Simulation summary

At the vdW-DF2 level, spinel V2MnO4 shows a lattice constant a of 8.637 Å. Experiment gives it a = 8.522 Å (cubic spinel, 298 K).
At the DFT (PBE) level, tetragonal Au2Ti [I4/mmm] shows a lattice constant a of 3.464 Å and a lattice constant c of 8.606 Å. Measurements on it find a = 3.419 Å.
According to DFT (PBE), C15 Fe2Gd [Fd-3m] has a lattice constant a of 7.312 Å. As measured, it has a = 7.39 Å (MgCu2 type (C15), X-ray diffraction).
At the AM05 level, cubic CdYb2S4 [Fd-3m] shows a lattice constant a of 11.045 Å. As measured, it has a = 11.04 Å (spinel).
At the rev-vdW-DF2 level, hexagonal ReB2 shows a lattice constant a of 2.904 Å and a lattice constant c of 7.493 Å. Experimentally, it has a = 2.9, c = 7.478 Å (hexagonal, powder).
At the rVV10 level, monoclinic In2BaO4 [P21/c] shows a lattice constant a of 10.551 Å, a lattice constant b of 5.936 Å, a lattice constant c of 14.667 Å and a cell angle β of 109.76 degrees.
At the HSE06+D3 level, tetragonal IrNb [P4/mmm] shows a lattice constant a of 2.809 Å and a lattice constant c of 3.815 Å. In experiments on it, a = 2.848, c = 3.859 Å (diffraction).
According to HSEsol, coloradoite (HgTe) has a lattice constant a of 6.477 Å. When it is measured, a = 6.463 Å (zincblende, 300 K).
At the RPBE level, cubic CoP3 [Im-3] shows a lattice constant a of 7.770 Å. When CoP3 (Im-3) is measured, a = 7.707 Å (skutterudite, 298 K).
At the r2SCAN+rVV10 level, CsYZnSe3 [Cmcm] shows a lattice constant a of 4.129 Å, a lattice constant b of 15.784 Å and a lattice constant c of 10.908 Å. Experimentally, it has a = 4.141, b = 15.815, c = 10.928 Å (153 K, diffraction, on the paper's own axes).
According to hybrid DFT (HSE06), β-Nb3Br8 has a lattice constant a of 7.101 Å and a lattice constant c of 43.709 Å. Experiment gives Nb3Br8 (R-3m) a = 7.08, c = 38.975 Å (β).
According to BEEF-vdW, A15 AuTi3 has a lattice constant a of 5.119 Å. Experimentally, AuTi3 (Pm-3n) has a = 5.094 Å (A15).
According to B3LYP, hexagonal Ga3Sc5 [P63/mcm] has a lattice constant a of 8.116 Å and a lattice constant c of 6.114 Å. Experimentally, it has a = 8.067, c = 6.036 Å (Si3Mn5 type).
According to AM05, orthorhombic GaDy4SbS9 [Aea2] has a lattice constant a of 13.358 Å, a lattice constant b of 13.631 Å and a lattice constant c of 13.973 Å. As measured, it has a = 13.476, b = 13.81, c = 14.011 Å (293 K, diffraction, on the paper's own axes).
According to RPBE, cubic perovskite IrBaO3 has a lattice constant a of 4.096 Å. Experimentally, IrBaO3 (Pm-3m) has a = 4.101 Å (diffraction).
According to DFT (PBEsol), delta-Er2S3 has a lattice constant a of 9.991 Å, a lattice constant c of 17.264 Å and a cell angle β of 98.67 degrees.
According to r2SCAN+rVV10, monoclinic Nb3Se5Cl7 [P21/m] has a lattice constant a of 7.620 Å, a lattice constant b of 12.661 Å, a lattice constant c of 8.093 Å and a cell angle β of 106.88 degrees.
According to DFT (PBE), Zn2MoO4(SeO3) [P21] has a lattice constant a of 5.185 Å, a lattice constant b of 8.714 Å, a lattice constant c of 7.405 Å and a cell angle β of 98.86 degrees.
According to optB88-vdW, full-Heusler MnRu2Ge has a lattice constant a of 6.001 Å. When it is measured, a = 5.985 Å (powder).
According to optB88-vdW, FeB-type ZrSi has a lattice constant a of 7.034 Å, a lattice constant b of 3.805 Å and a lattice constant c of 5.328 Å. Experiment gives it a = 6.993, b = 3.784, c = 5.3 Å (powder, Debye-Scherrer XRD, on the paper's own axes).
According to DFT (PBEsol), monoclinic In2Li2SiS6 [Cc] has a lattice constant a of 12.046 Å, a lattice constant b of 7.002 Å, a lattice constant c of 12.034 Å and a cell angle β of 110.29 degrees. In experiments on In2Li2SiS6 (Cc), a = 12.074, b = 7.022, c = 12.08 Å (single crystal, 296 K, single-crystal diffraction, on the paper's own axes).
According to r2SCAN0, brown phase CuNd2BaO5 has a lattice constant a of 6.690 Å and a lattice constant c of 5.802 Å. Measurements on it find a = 6.703, c = 5.819 Å (diffraction).
According to MS2, barium hexaferrite (Fe12BaO19) has a lattice constant a of 5.634 Å and a lattice constant c of 21.604 Å. When it is measured, a = 5.88, c = 23 Å (M-type hexaferrite).
At the DFT (PBE) level, tetragonal Pt2Si [I4/mmm] shows a lattice constant a of 3.972 Å and a lattice constant c of 6.009 Å. In experiments on it, a = 3.933, c = 5.91 Å.
According to r2SCAN+D3, cubic Ba6Ge25 [P4132] has a lattice constant a of 14.543 Å. In the lab, it shows a = 14.563 Å (298 K, XRD).
At the hybrid DFT (HSE06) level, BaSO4 [Pnma] shows a lattice constant a of 8.910 Å, a lattice constant b of 5.509 Å and a lattice constant c of 7.199 Å. In experiments on it, a = 8.879, b = 5.454, c = 7.154 Å (diffraction, on the paper's own axes).
At the vdW-DF2 level, tetragonal Nb5Ge3 [I4/mcm] shows a lattice constant a of 10.419 Å and a lattice constant c of 5.300 Å. In the lab, it shows a = 10.14, c = 5.15 Å (W5Si3 type).
At the DFT (r2SCAN) level, cubic Rb2S shows a lattice constant a of 7.770 Å. When Rb2S (Fm-3m) is measured, a = 7.65 Å.
At the LAK level, tetragonal ZnEu2Ge2OS6 [P-421m] shows a lattice constant a of 9.464 Å and a lattice constant c of 6.228 Å. In experiments on it, a = 9.397, c = 6.159 Å (powder XRD).
At the DFT-LDA level, orthorhombic perovskite FeSmO3 shows a lattice constant a of 5.380 Å, a lattice constant b of 7.414 Å and a lattice constant c of 5.202 Å. As measured, it has a = 5.591, b = 7.711, c = 5.402 Å (295 K, powder XRD, on the paper's own axes).
According to DFT (PBEsol), cubic AlFe [Pm-3m] has a lattice constant a of 2.846 Å. When AlFe (Pm-3m) is measured, a = 2.89 Å (simple cubic).
At the vdW-DF3-opt2 level, B20 FeGe shows a lattice constant a of 4.629 Å. As measured, it has a = 4.699 Å (cubic B20, 295 K, powder X-ray diffraction).